{"compound": "C2MoSi", "space_group": "R3m, #160", "method": "optB88-vdW", "atomic volume [Å^3/atom]": 12}
{"compound": "GePd2", "space_group": "P63/mmc, #194", "system": "P = 5 GPa", "method": "PET-OMat-S (machine-learned potential)", "atomic volume [Å^3/atom]": 15}
{"compound": "Sn3Ge3Si6N16", "space_group": "P1", "system": "-0.75% biaxial strain in the (010) plane", "method": "r2SCAN", "longest Ge bond length in the first coordination shell [Å]": 1.929, "(010) out-of-plane strain [%]": 0.616}
{"compound": "Ba2AsTaO6", "space_group": "Fm-3m", "method": "TPSS", "calculated bandgap [eV]": 2.3}
{"compound": "rutile germanium(IV) oxide", "space_group": "P42/mnm, #136", "experiment": "highest zone-centre phonon 873 cm⁻¹ (rutile-type, 300 K, micro-Raman spectroscopy)", "method": "WC", "remark": "without LO-TO splitting", "top zone-centre optical mode [1/cm]": 809}
{"compound": "ordered SrGa1.5Al2.5", "space_group": "P2, #3", "system": "-1.2% uniaxial deformation along [001]", "method": "TPSS", "electronic density of states near the Fermi level (within about 0.2 eV) [states/eV per atom]": 0.226}
{"compound": "MgZnSc4Se8", "space_group": "F-43m", "method": "PBE0", "calculated direct band gap [eV]": 2.151}
{"compound": "LaLuO3 (lanthanum lutetium oxide)", "space_group": "P21/m, #11", "system": "(100) in-plane biaxial strain of +2.4%", "method": "PBEsol", "elastic strain energy [meV per atom]": 11.28, "half-trace of the in-plane stress tensor (compression negative) [GPa]": 5.277}
{"compound": "Co6FePt", "space_group": "P4/mmm, #123", "system": "under +1.8% shear between [001] and [100]", "method": "EAM (force field)", "elastic strain energy [meV per atom]": 1.154, "σ_shear [GPa]": 1.786}
{"compound": "SnTi12TlZn2", "space_group": "P-6m2, #187", "method": "PBE", "calculated bandgap [eV]": 0.0}
{"compound": "Cd4HgSSe4", "space_group": "R3m, #160", "system": "P = 2 GPa", "method": "PBE", "atomic volume [Å^3/atom]": 28}
{"compound": "Ir2Pt2GeSi3", "space_group": "Pm", "system": "+3% uniaxial strain along [100], other dimensions held", "method": "vdW-DF", "electronic density of states near the Fermi level (within about 0.2 eV) [states/eV per atom]": 0.200}